Simulation summary

crystal  space group  system  theory  remark  calculated VBM–CBM gap [eV]  measured
orthorhombic Ge2TaTi  #25  -  PBEsol+SOC  -  0.00  -
trigonal Al2As6Ga3In  #156  under biaxial strain of +1% in the (11-20) plane  HSE06@PBE  -  0.89  -
AlCu2InO4  P-3m1  -  DFT-HSE06  -  2.09  -
orthorhombic CN3Nb2Ti2  #65  uniaxial ε_[001] = -2.25%, ε⊥ = 0  TPSS  -  0.00  -
hexagonal InLiO2  #187  optimized at 4 GPa from an initial P3m1 cell  WC  -  0.48  InLiO2 (I41/amd): optical gap = 4.0 eV (from a Tauc plot, at an unstated temperature, by diffuse reflectance, on a powder)
GeBi2Se2Te2  Pmm2  -  DFT-PBE  doubtful: the gap is so narrow that the bands may be crossed or inverted  0.09  -
tetragonal CsI6Pb2Rb  #123  -  DFT-PBE  -  1.22  -
orthorhombic FeGe2LaPd  #22  -2.4% biaxial strain parallel to (001), zero out-of-plane strain  DFT-r2SCAN  -  0.00  -